Relaxed structures from a DFT study of Si on In's site in InN (P63mc)

They can include metastable forms, forms that only their symmetry keeps from distorting, and reference structures, such as a clean host or a free molecule. Many lattices were held, and may come from another functional.

A supercell with the defect (35 In, 36 N and 1 Si atoms, charge +1), relaxed in r2SCAN:
72
Lattice="10.6553 0 0 5.3277 9.2278 0 0 0 11.4581" pbc="T T T"
N 10.652 2.047 1.804
N 7.102 2.05 2.143
N 3.546 2.05 2.143
N 8.874 5.12 2.143
N 12.429 5.12 2.143
N 7.096 8.2 2.143
N 14.207 8.199 2.143
N 5.324 5.123 2.16
N 10.652 8.199 2.164
In 1.752 1.034 2.77
In 5.324 1.024 2.849
In 8.895 1.033 2.77
In 10.651 4.075 2.77
In 8.874 7.173 2.849
In 12.429 7.173 2.849
In 3.548 4.098 2.858
In 7.099 4.098 2.858
In 5.324 7.174 2.858
N 1.763 1.037 4.949
N 8.899 1.037 4.949
N 10.659 4.085 4.949
N 5.331 1.035 5.028
N 3.548 4.1 5.032
N 7.114 4.1 5.032
N 5.331 7.188 5.032
N 8.877 7.176 5.028
N 12.441 7.176 5.028
In 3.537 2.043 5.711
In 7.125 2.043 5.711
In 10.659 2.054 5.687
In 5.331 5.13 5.704
In 8.901 5.12 5.711
In 12.416 5.12 5.711
In 7.107 8.227 5.711
In 10.659 8.206 5.709
In 14.21 8.227 5.711
N 10.652 2.047 7.843
N 3.522 2.03 7.908
N 7.126 2.03 7.908
N 5.324 5.123 7.876
N 8.904 5.109 7.908
N 12.399 5.109 7.908
N 7.102 8.231 7.908
N 10.652 8.199 7.886
N 14.201 8.231 7.908
In 1.727 1.048 8.623
In 5.324 1.019 8.573
In 8.921 1.048 8.623
In 10.651 4.046 8.623
In 3.548 4.098 8.559
In 7.099 4.098 8.559
In 5.324 7.174 8.559
In 8.878 7.175 8.573
In 12.425 7.175 8.573
N 3.556 4.105 10.732
N 7.106 4.104 10.732
N 5.331 7.179 10.732
N 5.331 1.04 10.759
N 8.873 7.174 10.759
N 12.445 7.174 10.759
N 1.494 1.193 10.864
N 9.169 1.193 10.865
N 10.659 3.774 10.864
In 3.514 2.075 11.441
In 7.149 2.075 11.441
In 5.331 5.13 11.442
In 8.886 5.083 11.441
In 12.432 5.083 11.441
In 7.068 8.232 11.441
In 14.249 8.232 11.441
Si 10.659 2.054 11.455
In 10.659 8.206 11.453

A supercell with the defect (95 In, 96 N and 1 Si atoms, charge +1), relaxed in r2SCAN:
192
Lattice="14.2071 0 0 7.1036 12.3037 0 0 0 17.1871" pbc="T T T"
Si 14.207 2.051 0
N 14.207 2.051 1.807
N 7.103 2.048 2.15
N 3.54 2.052 2.148
N 10.666 2.053 2.148
N 12.433 5.116 2.148
N 15.979 5.115 2.148
N 10.656 8.202 2.15
N 17.757 8.203 2.15
N 8.871 11.286 2.147
N 19.542 11.286 2.148
N 5.328 5.126 2.154
N 8.877 5.127 2.154
N 7.103 8.2 2.154
N 14.206 8.202 2.158
N 12.431 11.277 2.158
N 15.982 11.278 2.158
In 1.749 1.039 2.782
In 5.323 1.025 2.842
In 8.882 1.025 2.843
In 12.456 1.04 2.783
In 3.557 4.104 2.85
In 10.648 4.105 2.849
In 14.206 4.071 2.783
In 12.432 7.174 2.843
In 15.98 7.174 2.843
In 7.103 10.245 2.849
In 10.653 10.255 2.842
In 17.76 10.255 2.843
In 7.102 4.099 2.852
In 5.326 7.177 2.851
In 8.879 7.177 2.852
In 14.206 10.253 2.856
N 1.754 1.039 4.957
N 5.325 1.027 5.015
N 8.884 1.027 5.015
N 12.454 1.039 4.958
N 3.553 4.102 5.015
N 7.104 4.102 5.024
N 10.656 4.102 5.015
N 14.207 4.077 4.958
N 5.328 7.178 5.024
N 8.881 7.178 5.024
N 12.433 7.175 5.015
N 15.983 7.175 5.015
N 7.104 10.253 5.015
N 10.654 10.256 5.015
N 14.208 10.254 5.028
N 17.762 10.257 5.015
In 3.542 2.048 5.692
In 7.104 2.049 5.714
In 10.667 2.049 5.693
In 14.208 2.052 5.722
In 5.327 5.127 5.719
In 8.881 5.127 5.719
In 12.44 5.12 5.693
In 15.975 5.12 5.693
In 7.104 8.205 5.719
In 10.658 8.205 5.714
In 14.208 8.201 5.715
In 17.758 8.205 5.714
In 8.877 11.29 5.692
In 12.43 11.281 5.715
In 15.986 11.281 5.715
In 19.538 11.29 5.693
N 3.546 2.048 7.869
N 7.102 2.046 7.89
N 10.659 2.048 7.87
N 14.206 2.05 7.887
N 5.322 5.123 7.894
N 8.883 5.123 7.894
N 12.434 5.122 7.87
N 15.978 5.122 7.87
N 7.102 8.206 7.894
N 10.657 8.203 7.89
N 14.206 8.198 7.891
N 17.755 8.203 7.889
N 8.877 11.282 7.869
N 12.428 11.279 7.891
N 15.985 11.279 7.891
N 19.535 11.282 7.869
In 1.779 1.022 8.577
In 5.321 1.027 8.58
In 8.884 1.028 8.58
In 12.426 1.022 8.577
In 3.542 4.095 8.579
In 7.102 4.098 8.579
In 10.662 4.096 8.58
In 14.206 4.105 8.577
In 5.324 7.177 8.579
In 8.88 7.177 8.579
In 12.43 7.17 8.58
In 15.982 7.17 8.58
In 7.102 10.262 8.579
In 10.649 10.255 8.58
In 14.206 10.252 8.577
In 17.763 10.255 8.58
N 1.779 1.024 10.749
N 12.43 1.024 10.749
N 14.208 4.104 10.749
N 5.321 1.031 10.761
N 8.888 1.031 10.761
N 3.542 4.096 10.764
N 7.104 4.099 10.755
N 10.666 4.096 10.764
N 5.326 7.179 10.754
N 8.883 7.179 10.755
N 12.432 7.169 10.761
N 15.984 7.169 10.761
N 7.104 10.265 10.764
N 10.648 10.258 10.761
N 14.208 10.254 10.755
N 17.768 10.258 10.761
In 7.104 2.049 11.446
In 14.208 2.051 11.417
In 5.326 5.126 11.434
In 8.882 5.126 11.435
In 7.104 8.205 11.435
In 10.658 8.204 11.446
In 14.208 8.202 11.443
In 17.758 8.204 11.446
In 12.431 11.28 11.443
In 15.985 11.28 11.443
In 3.543 2.046 11.464
In 10.666 2.046 11.464
In 12.441 5.122 11.464
In 15.974 5.122 11.464
In 8.88 11.289 11.464
In 19.536 11.29 11.464
N 7.103 2.043 13.628
N 14.206 2.049 13.579
N 5.325 5.124 13.611
N 8.88 5.124 13.612
N 7.103 8.203 13.612
N 10.66 8.204 13.627
N 14.206 8.2 13.621
N 17.753 8.204 13.628
N 12.429 11.278 13.621
N 15.984 11.278 13.621
N 3.522 2.037 13.656
N 10.683 2.037 13.657
N 12.456 5.107 13.656
N 15.957 5.107 13.656
N 8.875 11.308 13.656
N 19.538 11.308 13.656
In 5.32 1.022 14.313
In 8.886 1.022 14.313
In 3.555 4.103 14.304
In 7.102 4.1 14.302
In 10.65 4.103 14.305
In 5.327 7.176 14.302
In 8.878 7.176 14.302
In 12.436 7.171 14.313
In 15.977 7.171 14.313
In 7.103 10.247 14.305
In 10.653 10.259 14.313
In 14.206 10.252 14.305
In 17.76 10.259 14.313
In 1.727 1.052 14.354
In 12.478 1.052 14.354
In 14.206 4.044 14.354
N 5.279 1.037 16.492
N 8.93 1.037 16.492
N 3.549 4.1 16.473
N 7.104 4.1 16.476
N 10.66 4.101 16.474
N 12.448 7.13 16.492
N 15.968 7.13 16.492
N 5.327 7.179 16.476
N 8.883 7.179 16.476
N 7.105 10.258 16.474
N 10.623 10.291 16.492
N 14.209 10.254 16.482
N 17.794 10.292 16.492
N 1.482 1.198 16.596
N 12.725 1.196 16.597
N 14.209 3.761 16.596
In 7.104 2.05 17.166
In 3.489 2.07 17.176
In 10.72 2.071 17.176
In 5.329 5.128 17.17
In 8.88 5.128 17.17
In 12.448 5.065 17.175
In 15.969 5.064 17.176
In 7.105 8.203 17.17
In 10.657 8.204 17.166
In 14.208 8.198 17.178
In 17.758 8.204 17.166
In 8.834 11.325 17.175
In 12.427 11.282 17.178
In 15.989 11.283 17.178
In 19.584 11.324 17.175

A supercell with the defect (35 In, 36 N and 1 Si atoms, charge +1), relaxed in HSE06 with r2SCAN's correction to the forces for the k-mesh:
72
Lattice="10.6243 0 0 5.3121 9.2009 0 0 0 11.4247" pbc="T T T"
N 10.621 2.041 1.804
N 3.536 2.045 2.137
N 7.082 2.045 2.137
N 8.848 5.105 2.137
N 12.393 5.105 2.137
N 7.076 8.176 2.137
N 14.166 8.175 2.137
N 5.309 5.108 2.153
N 10.621 8.175 2.158
In 1.75 1.029 2.762
In 5.308 1.021 2.841
In 8.867 1.029 2.762
In 7.078 4.086 2.85
In 10.62 4.066 2.761
In 8.849 7.152 2.841
In 12.392 7.152 2.841
In 3.538 4.087 2.85
In 5.308 7.152 2.85
N 1.759 1.034 4.935
N 8.872 1.034 4.935
N 10.628 4.074 4.935
N 5.315 1.031 5.014
N 3.538 4.088 5.018
N 7.093 4.088 5.018
N 5.315 7.167 5.018
N 8.851 7.156 5.014
N 12.404 7.156 5.014
In 3.528 2.038 5.693
In 7.103 2.038 5.693
In 10.628 2.048 5.668
In 5.316 5.115 5.688
In 8.874 5.105 5.693
In 12.381 5.105 5.693
In 7.087 8.202 5.693
In 10.628 8.182 5.694
In 14.169 8.202 5.693
N 10.621 2.042 7.819
N 3.512 2.024 7.885
N 7.105 2.024 7.885
N 5.308 5.108 7.855
N 8.877 5.095 7.885
N 12.364 5.095 7.885
N 7.081 8.206 7.885
N 10.621 8.175 7.864
N 14.16 8.206 7.886
In 5.308 1.017 8.548
In 3.537 4.086 8.535
In 7.079 4.086 8.535
In 5.308 7.153 8.535
In 8.852 7.154 8.548
In 12.389 7.154 8.548
In 1.721 1.045 8.594
In 8.895 1.045 8.594
In 10.62 4.034 8.594
N 5.316 1.037 10.728
N 3.546 4.093 10.702
N 7.085 4.092 10.702
N 5.315 7.158 10.702
N 8.847 7.153 10.728
N 12.408 7.153 10.728
N 1.494 1.187 10.83
N 9.137 1.187 10.83
N 10.628 3.769 10.83
Si 10.628 2.048 11.421
In 3.505 2.07 11.409
In 7.127 2.07 11.409
In 5.315 5.115 11.409
In 8.858 5.068 11.409
In 12.398 5.069 11.409
In 7.046 8.206 11.409
In 10.628 8.182 11.42
In 14.209 8.206 11.409

A supercell with the defect (35 In, 36 N and 1 Si atoms, charge +1), relaxed in PBEsol with r2SCAN's correction to the forces for the k-mesh:
72
Lattice="10.6145 0 0 5.3072 9.1924 0 0 0 11.4318" pbc="T T T"
N 10.61 2.039 1.807
N 3.533 2.042 2.138
N 7.075 2.042 2.137
N 8.84 5.101 2.137
N 12.381 5.1 2.138
N 7.07 8.168 2.137
N 14.152 8.167 2.137
N 5.303 5.103 2.153
N 10.611 8.167 2.158
In 1.745 1.03 2.767
In 5.303 1.02 2.844
In 8.861 1.029 2.767
In 10.61 4.059 2.767
In 8.84 7.146 2.845
In 12.381 7.145 2.845
In 3.534 4.082 2.852
In 7.072 4.082 2.852
In 5.304 7.146 2.852
N 1.757 1.033 4.938
N 8.865 1.033 4.938
N 10.618 4.07 4.938
N 5.311 1.031 5.015
N 3.534 4.084 5.019
N 7.088 4.084 5.019
N 8.843 7.149 5.016
N 12.393 7.149 5.016
N 5.311 7.161 5.019
In 3.524 2.035 5.699
In 7.098 2.035 5.699
In 10.618 2.046 5.677
In 5.311 5.11 5.691
In 8.867 5.1 5.699
In 12.369 5.1 5.699
In 7.08 8.195 5.699
In 10.618 8.175 5.698
In 14.156 8.195 5.699
N 10.611 2.039 7.826
N 3.509 2.021 7.887
N 7.098 2.021 7.888
N 5.303 5.103 7.856
N 8.869 5.09 7.888
N 12.351 5.09 7.888
N 7.075 8.198 7.887
N 10.611 8.167 7.866
N 14.146 8.198 7.888
In 3.534 4.082 8.54
In 7.072 4.082 8.54
In 5.303 7.146 8.54
In 1.722 1.043 8.605
In 5.303 1.016 8.555
In 8.884 1.043 8.605
In 10.61 4.032 8.605
In 8.843 7.148 8.554
In 12.377 7.147 8.554
N 5.311 1.036 10.733
N 3.543 4.089 10.705
N 7.079 4.09 10.705
N 8.839 7.147 10.732
N 12.397 7.147 10.733
N 5.311 7.151 10.705
N 1.496 1.185 10.835
N 9.126 1.184 10.836
N 10.618 3.769 10.836
Si 10.618 2.047 11.428
In 3.501 2.066 11.416
In 7.122 2.066 11.415
In 5.311 5.11 11.417
In 8.853 5.067 11.415
In 12.383 5.065 11.416
In 7.043 8.2 11.415
In 10.618 8.175 11.428
In 14.193 8.2 11.415
